Formula, Space group, Method, Average volume per atom [Å^3/atom], measured
WMo4S5Se5, Cm, rev-vdW-DF2, 19, -
BaAl2S4, P4/nbm, SevenNet-l3i5+D3(BJ) (machine-learned potential), 25, -
Al9NiPt5, R3, HSE06, 16, -
Sb2TeSe2, C2/m, PBEsol+D3, 27, Sb2TeSe2 (R3m): volume 28.79 Å³/atom (diffraction)
Nb12SSe3, Fm-3, SevenNet-l3i5 (machine-learned potential), 17, -
HfMgSb, Fmmm, PBEsol, 22, -
AlGaIn4Zr6, I4/mmm, r2SCAN, 21, -
H6RuSr2, Fm-3m, WC, 12, volume 12.19 Å³/atom (diffraction)